SrCd3F8 (space group Pm-3m), at 8 GPa by DFT (PBEsol) (remark: without LO-TO splitting) => highest Γ-point phonon frequency 425 1/cm
FePt2Co (space group P4/mmm, tetragonal) by DFT (r2SCAN) (remark: without LO-TO splitting) => highest Γ-point phonon frequency 230 1/cm
NaAuTe (space group P6_3/mmc, hexagonal), [0001] axis strained uniaxially by -1% by vdW-DF (remark: without LO-TO splitting) => highest Γ-point phonon frequency 168 1/cm
Sb2Se2Te, sheet, +3% biaxial strain in its plane by DFT (PBE) (remark: without LO-TO splitting) => highest Γ-point phonon frequency 176 1/cm
Bi3Sb (space group R3m, rhombohedral), under biaxial strain of +0.5% in the (0001) plane by PET-OMAD-S (machine-learned potential) (remark: without LO-TO splitting) => highest Γ-point phonon frequency 126 1/cm
KLaCo2O6 (space group P4/mmm, tetragonal) by MACE-MPA-0 (machine-learned potential) (remark: without LO-TO splitting) => highest Γ-point phonon frequency 390 1/cm
ordered In0.5Al0.5Sb (space group I-42d, tetragonal) by PBE+D4 (remark: without LO-TO splitting) => highest Γ-point phonon frequency 313 1/cm
lithium metagermanate (space group Cmc2_1, orthorhombic), (010) biaxial strain, ε∥ = +1%, ε⊥ = 0 by PET-OMat-S+D3(BJ) (machine-learned potential) (remark: without LO-TO splitting) => highest Γ-point phonon frequency 767 1/cm
Pb2CGe (space group P-4m2, tetragonal) by DFT (LDA) (remark: without LO-TO splitting) => highest Γ-point phonon frequency 450 1/cm
aluminium antimonide (space group F-43m, cubic), under biaxial strain of +3% in the (001) plane by DFT (LDA) (remark: without LO-TO splitting) => highest Γ-point phonon frequency 306 1/cm [experiment: unstrained AlSb (F-43m): highest zone-centre phonon 319 cm⁻¹ (infrared reststrahlen reflectivity)]
PbMg2N2 (space group P-3m1, trigonal) by DFT (r2SCAN) (remark: without LO-TO splitting) => highest Γ-point phonon frequency 476 1/cm
ordered Ge0.5Si0.5O2 (space group Cmmm, orthorhombic), with the lattice vectors of SnSiO4 by DFT (PBEsol) (remark: without LO-TO splitting) => highest Γ-point phonon frequency 710 1/cm